* Ra2ZrO4 (I4/mmm), (100) surface, 10.5 Å film: DFT (PBEsol) computed minimum direct energy gap 2.427 eV
* orthorhombic InAlBSb3 (Imm2, #44): hybrid DFT (HSE06) (remark: doubtful) computed minimum direct energy gap 0.233 eV
* monoclinic Li5CuO4 (C2/m, #12), (1 0 0) surface plane, t_film = 6.7 Å: HSEsol computed minimum direct energy gap 2.365 eV
* NaAcPo2 (R-3m), (11-20) surface, 4.8 Å film: hybrid DFT (HSE06) computed minimum direct energy gap 2.575 eV
* monoclinic SrSeO3 (strontium selenite) (P21/m, #11), (1 0 0) surface plane, t_film = 16.9 Å: hybrid DFT (HSE06) computed minimum direct energy gap 5.229 eV
* Ba3Pd2Ge4 (C2/m), (110) surface, 4.0 Å film: HSE12s computed minimum direct energy gap 0.161 eV
* orthorhombic Ga2Te5 (digallium pentatelluride) (Cmc21, #36), 2D sheet, 2L: HSE06+D3 computed minimum direct energy gap 1.480 eV [observed: Ga2Te5 (I4/m): smallest direct gap 1.36 eV (film, optical absorption corrected for scattering)]
* hexagonal CaO (burnt lime) (P63/mmc, #194): HISS computed minimum direct energy gap 5.330 eV [observed: CaO (NaCl structure, Fm-3m): smallest direct gap 6.88 eV (2 K, at X)]